DFT results

PET-OMat-S+D3(BJ) (machine-learned potential) predicts that monoclinic Cd1 P2 S6 Zn1 in C2 (+1% isotropic strain within the (001) plane) has an average volume per atom of 21.0 A^3/atom.

SCAN predicts that Sn2Pb3CGe4 in Imm2 has a calculated electronic band gap of 0.00 eV.

In experiments on BiI (C2/m), the electron mass is 0.15 m_e (2.6e+18 carriers per cm³, in the basal plane, Shubnikov-de Haas cyclotron mass). r2SCAN+D4 predicts that β-bismuth monoiodide in C2/m has a m_e* of 0.21 m0.

r2SCAN gives tetragonal ordered Zn₀.₅Cd₀.₅O in P4/mmm a unit-cell parameter a of 3.201 angstrom, a unit cell dimension c of 4.515 angstrom, a volumetric mass density of 7.528 g/cm^3, an average distance from each atom to its closest neighbor of 2.257 angstrom, a d_min(Cd–first shell) of 2.257 angstrom and a distance from Cd to its farthest first-shell neighbor of 2.264 angstrom.

Stillinger-Weber (force field) predicts that Cd3ZnSe4 in P-43m (on the lattice of Cd3ZnS4) has a minimum optical phonon frequency ω_min at the Γ point (imaginary modes negative) of 102.7 1/cm.

PBE predicts that rhombohedral cesium oxide in R3̄m (under +4.5% shear between [0001] and [11̄00]) (remark: doubtful) has a directionally averaged hole effective mass (harmonic mean) of 3.429 m0.

RPBE predicts that orthorhombic ordered W₀.₅Mo₀.₅Si₂ in Cmmm (remark: doubtful: it includes the strain energy of another functional's geometry) has a ΔH_f of -0.38 eV per atom.

r2SCAN predicts that Co8SiGe3 in P-6m2 (at 2.5 GPa) has a near-Fermi-level density of states (DOS, window half-width ≈ 0.4 eV) of 0.965 states/eV per atom.

GLLB-SC predicts that tetragonal Cs1 K1 Mg1 Se2 in P4̄m2 (pressurized to 1.5 GPa) has a calculated electronic band gap of 4.19 eV.

As measured, BN (hexagonal (h-BN), P63/mmc) has a smallest direct gap of 6.45 eV (film, doped, 300 K, photocurrent excitation spectroscopy). HSE06 predicts that w-BN in P63mc (+2.4% biaxial strain in the (0001) plane) has a calculated direct band gap of 9.508 eV.

PBEsol gives GaAl3N4 in P-43m (-1.6% biaxial strain in the (001) plane) a low-frequency dielectric constant of 8.7.

rigid-ion Morse (force field) predicts that cubic O6 Sn1 Sr2 Ti1 in Fm3̄m (-0.5% isotropic strain within the (110) plane) has an average volume per atom of 12.6 A^3/atom.

PET-OMat-S (machine-learned potential) predicts that CoCu2Ti in P4mm has an average volume per atom of 12.6 A^3/atom.

PBEsol gives MgZn7O8 in Cm (+1% uniaxial strain along [100]) a distance from Mg to its farthest first-shell neighbor of 1.980 angstrom and an avg. transverse strain ε_T of -0.343 %.

MACE-MPA-0 (machine-learned potential) gives tetragonal Bi1 O2 Sc1 Te1 in I4mm a Hill-averaged shear modulus G_H of 26.67 GPa, a VRH-averaged elastic modulus E of 71.91 GPa, an elastic stiffness c11 of 132.4 GPa, an elastic stiffness c12 of 65.56 GPa, an elastic stiffness c13 of 47.33 GPa and an elastic stiffness c33 of 127.2 GPa.

SCAN predicts that trigonal Cr1 N2 Ta1 in P3m1 has a near-Fermi-level density of states (DOS, window half-width ≈ 0.2 eV) of 0.382 states/eV per atom, an avg. Fermi velocity v_F of 3.987 10⁵ m/s, a spin polarisation near the Fermi level of 3.78 % and a largest single-site spin moment (m_max) of 2.141 Bohr magnetons.

HSE06 gives YScInN3 in P3m1 (-1.5% biaxial strain in the (0001) plane) a calculated electronic band gap of 2.12 eV.

optB86b-vdW gives a sheet of ZrSSe (+0.5% biaxial strain in its plane) a strain energy per atom of 0.469 meV atom⁻¹ and an average in-plane stress (tensile positive) of 0.430 N/m.

In experiments on unstrained ZrN (Fm-3m), the volume is 11.99 Å³/atom (diffraction). rev-vdW-DF2 predicts that B1 zirconium nitride (-1.6% strain applied along the [110] axis) has an average volume per atom of 12.0 A^3/atom.

PBEsol predicts that rhombohedral ordered Sc₀.₅In₀.₅N in R3̄m ((0001) biaxial strain, ε_∥ = +1.6%, ε_⊥ = 0) has a calculated direct band gap of 2.252 eV.

r2SCAN predicts that trigonal Re1 S2 Se2 Ti1 in P3m1 has a largest single-site spin moment (m_max) of 0.693 Bohr magnetons.

WC predicts that rhombohedral Fe1 Mn1 O6 Ti2 in R3 has a net magnetization of 0.10 μB per atom.

LDA predicts that orthorhombic Ge1 O8 Sn1 Ti2 in Cmm2 (fixed Si₂SnGeO₈ cell) has a m_e* of 1.08 m0.

PBEsol gives monoclinic O6 Si2 Sn1 in C2 (-1.5% isotropic strain within the (001) plane) a strain energy per atom of 1.488 meV atom⁻¹ and a half-trace of the in-plane stress tensor (compression negative) of -0.920 GPa.